Calculated properties

When Ba3SrMg2S4Br4 [Amm2, No. 38] is calculated with DFT (r2SCAN), the electron effective mass m* is 0.75 m0.
We ran DFT (r2SCAN) on TiNbGaC [P6_3mc, No. 186] and found that its DOS within ~0.4 eV of E_F is 0.319 states/eV per atom.
When zinc-site aluminum (Al_Zn) in ZnSnSi2O7 [C2/c, No. 15] (substitution level 1/4) is calculated with DFT (PBEsol), the total magnetic moment per cell is 0.934 Bohr magnetons and the largest on-site spin moment is 0.195 Bohr magnetons.
When the (100) face of lanthanum diselenide [Immm, No. 71] (slab thickness = 8.6 Å) is calculated with hybrid DFT (HSE06), the calculated minimum vertical band gap is 1.931 eV.
When Cd8Mg2SeSTe8 [P1] is calculated with hybrid DFT (HSE06), the enthalpy of mixing ΔH_mix from the Cm end members Cd4MgSTe4 and Cd4MgSeTe4 is 0.143 meV/atom.
We ran DFT (PBEsol) on the (100) surface of TaWMo [Fmm2] (6.4 Å film) and found that its vacuum work function is 4.12 eV.
We ran PET-OMat-S (machine-learned potential) on Ta5Mo [P-3m1, No. 164] and found that its elastic stiffness coefficient c44 is 46.19 GPa, its isotropic Poisson ratio (VRH) is 0.405, its longitudinal sound speed in the polycrystalline material is 3.975 km s⁻¹, its isotropic aggregate V_S is 1.586 km s⁻¹ and its Debye temperature Θ_D from the average sound velocity is 204.8 K.
When Ni substituting for Li (next to 3 Bi) in Li2Ba2SbBi [P-6m2] (1 in 8) is calculated with DFT (PBEsol) (remark: doubtful: the moment doesn't fit the electron count, so bands are partly filled on this k-mesh), the calculated gap between the highest occupied and lowest unoccupied levels is 0.000 eV.
We ran HISS on Zr2TiSi2 [P4/mbm] and found that its calculated bandgap energy is 0.00 eV.
We ran DFT (LDA) on InGaAlB2Sb5 [Cm, No. 8] and found that its DOS within ~0.4 eV of E_F is 0.063 states/eV per atom.
When a neutral W-on-Nb antisite in Ta2NbW5 [Pmm2] (32-atom cell) is calculated with SOGGA, the DOS within ~0.4 eV of E_F is 0.764 states/eV per atom.
We ran DFT (LDA) on a neutral vacant tin site (Va_Sn) (next to 6 Co) in CoCuSn2 [P-6m2, No. 187] (supercell size: 32 atoms, reference: pure elements) (remark: doubtful: it includes the strain energy of another functional's geometry) and found that its E_f is 3.81 eV.
We ran DFT (PBEsol) on LiAuS2 [C2/m, No. 12] and found that its enthalpy of formation is -0.52 eV per atom.
When a neutral vacant fluorine site (Va_F) (site 2 of 4) in BaFe2F8 [C2, No. 5] (supercell size: 33 atoms, reference: pure elements) is calculated with DFT (r2SCAN), the E_f is 3.86 eV.
When indium-site silver (Ag_In) in Mg5PdIn [P4/mmm, No. 123] (substitution level 1/4) is calculated with DFT (r2SCAN), the lattice constant a is 4.558 Å, the length of lattice vector c is 7.030 Å, the ⟨d_NN⟩ (dopant site, 12-fold coordination) is 3.074 Å and the relative variation of the volume per atom is -1.207 %.
When the (100) face of Mo6Ag [Fmmm, No. 69] (slab thickness = 7.8 Å) is calculated with AM05, the calculated bandgap energy is 0.00 eV.
When the (001) surface of NiFe2Se4 [C2/m] (5.2 Å film) is calculated with DFT (PBEsol), the surface formation energy is 0.72 J/m².
When Hf2Zn2Ga [Cmmm] is calculated with DFT (r2SCAN), the enthalpy of formation is -0.34 eV per atom.
We ran DFT (LDA) on the (100) face of Cd4HgS4Te [Imm2, No. 44] (slab thickness = 8.5 Å) (remark: doubtful: it includes the strain energy of another functional's geometry) and found that its surface formation energy is 0.45 J/m².
When Bi substituting for Sb (9-fold site) in BaPd6Sb4 [P-6m2] (1 in 12) is calculated with DFT (PBEsol), the substitution energy is 0.68 eV.
When barium-site strontium (Sr_Ba) (next to 4 Ag and 3 Cu) in Ba2AgCu [Pmc2_1, No. 26] (substitution level 1/16) is calculated with PET-OMAD-S (machine-learned potential), the substitution energy is -0.13 eV.
When sulfur-site boron (B_S) (6-fold site) in Nb3S4 [P6_3/m, No. 176] (substitution level 1/16) is calculated with GFN1-xTB (tight binding), the DOS within ~0.4 eV of E_F is 1.048 states/eV per atom.
When TaSnSe2 [P-6m2] is calculated with DFT (r2SCAN), the calculated bandgap energy is 0.00 eV.
We ran AM05 on scandium-site titanium (Ti_Sc) in ScCu5 [F-43m, No. 216] (substitution level 1/4) (remark: doubtful: it includes the strain energy of another functional's geometry) and found that its substitution energy is 0.83 eV.
When the (100) face of CuIn2AsS2 [I-4m2, No. 119] (slab thickness = 10.2 Å) is calculated with DFT (r2SCAN), the average distance from each atom to its closest neighbor is 2.415 Å, the slab thickness between the outermost nuclei is 8.984 Å and the shortest interatomic contact is 2.243 Å.
When vanadium-site cadmium (Cd_V) in TiVCl6 [C2/m, No. 12] (substitution level 1/4) is calculated with DFT (r2SCAN), the total magnetic moment per cell is 3 Bohr magnetons and the largest on-site spin moment is 2.228 Bohr magnetons.
We ran optB88-vdW on MnIrSn [F-43m, No. 216] and found that its calculated bandgap energy is 0.00 eV.
We ran SOGGA on a neutral Li-on-Zr antisite in Rb2Li2ZrTe4 [C2] (36-atom cell, from the pure elements) (remark: doubtful: it includes the strain energy of another functional's geometry) and found that its E_f is 2.39 eV.
When L12 Pd3Cu is calculated with DFT (r2SCAN), the DOS within ~0.4 eV of E_F is 0.889 states/eV per atom.
We ran WC on arsenic-site gold (Au_As) in Cu3AsS4 [P-43m, No. 215] (substitution level 1/4) (remark: doubtful: it includes the strain energy of another functional's geometry) and found that its substitution energy is 0.67 eV.
Experimentally, ZrSiO4 (I41/amd) has a band gap of 7.1 eV (estimate from synchrotron-excited luminescence spectra). When zircon-type ZrSiO4 is calculated with hybrid DFT (HSE06), the calculated maximum bandgap in the neighbourhood of the Fermi energy is 6.442 eV and the calculated gap between the highest occupied and lowest unoccupied levels is 6.442 eV.
When the (110) surface of TaPd [P4/mmm] (9.8 Å film) is calculated with HISS, the vacuum work function is 4.17 eV.